crystal; symmetry; case; experimental value; theory; remark; highest Γ-point phonon frequency [cm-1]
orthorhombic RuB₂; -; ε_biax = +2.4% in the (001) plane; -; MACE-MPA-0 (machine-learned potential); without LO-TO splitting; 608
spinel-type Li₂MoO₄; -; -; -; GGA-PBEsol; without LO-TO splitting; 891
MnSn₂; I4/mcm; -; -; GGA-PBE; without LO-TO splitting; 211
2H-Au; -; -; -; revPBE+D3(BJ); without LO-TO splitting; 158
AgInTe2; P-4m2; at 1.5 GPa; AgInTe2 (I-42d) at ambient pressure: highest zone-centre phonon = 168 cm⁻¹ (far-infrared reflectivity); PBE+D3(BJ); without LO-TO splitting; 180
TaSnS₄; -; atomically thin sheet; -; GGA-PBEsol; without LO-TO splitting; 340
delafossite CuAlO₂; R3̄m; -; highest zone-centre phonon = 773 cm⁻¹ (delafossite 3R, powder, 300 K, Raman spectroscopy); GGA-PBEsol; without LO-TO splitting; 753
Zn₅HgS₃Te₃; P3m1; -; -; Stillinger-Weber (force field); without LO-TO splitting; 413
w-BN; -; ε_biax = -0.75% in the (0001) plane; unstrained BN (hexagonal, AA' stacking, P63/mmc): highest zone-centre phonon = 1367 cm⁻¹ (infrared spectroscopy); GGA-PBEsol; without LO-TO splitting; 1129
Sn₂SSe; Pmm2; -0.5% [010] uniaxial strain; -; PET-OMat-S (machine-learned potential); without LO-TO splitting; 135
CTiO₄; F4̄3m; -; -; AM05; without LO-TO splitting; 1150
BaPbHf₂O₆; Pmm2; -; -; SevenNet-l3i5 (machine-learned potential); without LO-TO splitting; 687
InS; -; atomically thin sheet, cell parameters taken from InSe; -; GGA-PBE; without LO-TO splitting; 253
Pb₄Mg₄S₇Se; Cm; -; -; PET-OMat-S (machine-learned potential); without LO-TO splitting; 333
Cu₂H₂OS; Pm; ε_biax = +0.8% in the (001) plane; -; MACE-MPA-0 (machine-learned potential); without LO-TO splitting; 3477
cubic perovskite AgMgF₃; -; -; -; DFT-LDA; without LO-TO splitting; 597